{"formula": "Sm₂CrNiSi₄", "sg": "Pmmn", "xc": "r²SCAN", "remark": "4f moments left out", "maximum local moment m_max [μB]": 2.97, "net magnetization [T]": 0.00, "modulus of the electron spin polarization P(EF) [%]": 0.00, "ferromagnetic stabilization energy relative to the lowest competing magnetic order [meV per magnetic atom]": -245}
{"formula": "Cu₃Be₂O₅", "sg": "P4₂/mmc", "xc": "r²SCAN+U", "remark": "the magnetic order is undecided", "maximum local moment m_max [μB]": 0.64, "ferromagnetic stabilization energy relative to the lowest competing magnetic order [meV per magnetic atom]": -17}
{"formula": "Cu3SiO5", "sg": "Pc", "xc": "r²SCAN", "maximum local moment m_max [μB]": 0.61, "net magnetization [T]": 0.00, "ferromagnetic stabilization energy relative to the lowest competing magnetic order [meV per magnetic atom]": -57}
{"formula": "Ir₂CoSb", "sg": "I4/mmm", "xc": "r²SCAN", "maximum local moment m_max [μB]": 1.95, "net magnetization [T]": 0.43, "modulus of the electron spin polarization P(EF) [%]": 12, "ferromagnetic stabilization energy relative to the lowest competing magnetic order [meV per magnetic atom]": 88}
{"formula": "brezinaite (Cr₃S₄)", "sg": "C2/m", "measured": "ordered moment 2.3 μB (monoclinic, for Cr, neutron diffraction)", "xc": "r²SCAN", "maximum local moment m_max [μB]": 3.20, "net magnetization [T]": 0.00, "modulus of the electron spin polarization P(EF) [%]": 0.00, "ferromagnetic stabilization energy relative to the lowest competing magnetic order [meV per magnetic atom]": -9}
{"formula": "NbV₃O₈", "sg": "C2", "xc": "r²SCAN+U", "maximum local moment m_max [μB]": 1.41, "net magnetization [T]": 0.37, "ferromagnetic stabilization energy relative to the lowest competing magnetic order [meV per magnetic atom]": 17}
{"formula": "LaCoInO5", "sg": "Pbam", "xc": "r²SCAN+U", "maximum local moment m_max [μB]": 1.04, "net magnetization [T]": 0.00, "ferromagnetic stabilization energy relative to the lowest competing magnetic order [meV per magnetic atom]": -11}
{"formula": "GdBiO₃", "sg": "P31m", "xc": "r²SCAN", "remark": "the magnetic order is undecided", "maximum local moment m_max [μB]": 6.89, "net magnetization [T]": 0.36, "ferromagnetic stabilization energy relative to the lowest competing magnetic order [meV per magnetic atom]": -2}
{"formula": "alpha-iron sesquioxide", "sg": "R3̄c", "measured": "ordered moment 5 μB (α, corundum, for Fe), saturation magnetisation 0.00327 T (hematite (α), 297 K, weak moment from spin canting)", "xc": "r²SCAN+U+rVV10", "maximum local moment m_max [μB]": 3.88, "net magnetization [T]": 0.00, "ferromagnetic stabilization energy relative to the lowest competing magnetic order [meV per magnetic atom]": -259.8}
{"formula": "Li₂RuTaO₆", "sg": "Pc", "xc": "r²SCAN", "maximum local moment m_max [μB]": 1.33, "net magnetization [T]": 0.00, "ferromagnetic stabilization energy relative to the lowest competing magnetic order [meV per magnetic atom]": -133}
{"formula": "Sr₂FeCrO₅", "sg": "P6₃/mmc", "xc": "r²SCAN+U", "maximum local moment m_max [μB]": 3.58, "net magnetization [T]": 0.00, "ferromagnetic stabilization energy relative to the lowest competing magnetic order [meV per magnetic atom]": -150.1}
{"formula": "Fe₃Ga₃Ge₄", "sg": "Im3̄m", "xc": "r²SCAN", "maximum local moment m_max [μB]": 2.01, "net magnetization [T]": 0.00, "modulus of the electron spin polarization P(EF) [%]": 0.00, "ferromagnetic stabilization energy relative to the lowest competing magnetic order [meV per magnetic atom]": -85}
{"formula": "Gd₂TaO₅", "sg": "P2₁/c", "xc": "r²SCAN", "maximum local moment m_max [μB]": 6.84, "net magnetization [T]": 0.00, "ferromagnetic stabilization energy relative to the lowest competing magnetic order [meV per magnetic atom]": -44}
{"formula": "NiPd₃", "sg": "P6₃/mmc", "xc": "r²SCAN", "maximum local moment m_max [μB]": 1.24, "net magnetization [T]": 0.43, "modulus of the electron spin polarization P(EF) [%]": 71, "ferromagnetic stabilization energy relative to the lowest competing magnetic order [meV per magnetic atom]": 43}
{"formula": "MnRhO₂(SeO₃)", "sg": "P2₁/c", "xc": "r²SCAN+U+rVV10", "remark": "the magnetic order is undecided", "maximum local moment m_max [μB]": 3.54, "net magnetization [T]": 0.55, "modulus of the electron spin polarization P(EF) [%]": 50, "ferromagnetic stabilization energy relative to the lowest competing magnetic order [meV per magnetic atom]": 0.0}
{"formula": "K₃Mn₅Al₃SbO₁₈", "sg": "P1", "xc": "r²SCAN+rVV10", "remark": "the magnetic order is undecided", "maximum local moment m_max [μB]": 3.19, "net magnetization [T]": 0.23, "ferromagnetic stabilization energy relative to the lowest competing magnetic order [meV per magnetic atom]": -22}
{"formula": "Co₂PtS₃", "sg": "P4̄m2", "xc": "r²SCAN+rVV10", "maximum local moment m_max [μB]": 2.09, "net magnetization [T]": 0.00}
{"formula": "Fe11Si5", "sg": "Pm-3m", "xc": "r²SCAN", "remark": "the magnetic order is undecided", "maximum local moment m_max [μB]": 2.81, "net magnetization [T]": 1.09, "modulus of the electron spin polarization P(EF) [%]": 39, "ferromagnetic stabilization energy relative to the lowest competing magnetic order [meV per magnetic atom]": 15}
{"formula": "TiNb3VTe2Se6", "sg": "P63/mmc", "xc": "PBEsol", "remark": "the magnetic order is undecided", "maximum local moment m_max [μB]": 0.20, "net magnetization [T]": 0.01, "modulus of the electron spin polarization P(EF) [%]": 70, "ferromagnetic stabilization energy relative to the lowest competing magnetic order [meV per magnetic atom]": 1}
{"formula": "Na3La9Gd4Ru4I20", "sg": "P1", "xc": "r²SCAN", "maximum local moment m_max [μB]": 7.06, "net magnetization [T]": 0.00, "ferromagnetic stabilization energy relative to the lowest competing magnetic order [meV per magnetic atom]": -10}
{"formula": "YAgTa2Te6", "sg": "P-1", "xc": "r²SCAN+rVV10", "maximum local moment m_max [μB]": 0.35, "net magnetization [T]": 0.00, "modulus of the electron spin polarization P(EF) [%]": 0.00}
{"formula": "MnFeAl₂", "sg": "I4/mmm", "measured": "MnFeAl2 (alloy, Pm-3m): saturation moment per atom 0.44 μB (2 K, SQUID)", "xc": "r²SCAN", "maximum local moment m_max [μB]": 3.24, "net magnetization [T]": 0.00, "modulus of the electron spin polarization P(EF) [%]": 0.00}
{"formula": "BaCuO2", "sg": "Cmcm", "xc": "HSE06", "maximum local moment m_max [μB]": 0.68, "net magnetization [T]": 0.16}
{"formula": "TiW2O6", "sg": "P21/c", "xc": "r²SCAN+U", "maximum local moment m_max [μB]": 0.95, "net magnetization [T]": 0.00, "ferromagnetic stabilization energy relative to the lowest competing magnetic order [meV per magnetic atom]": -3}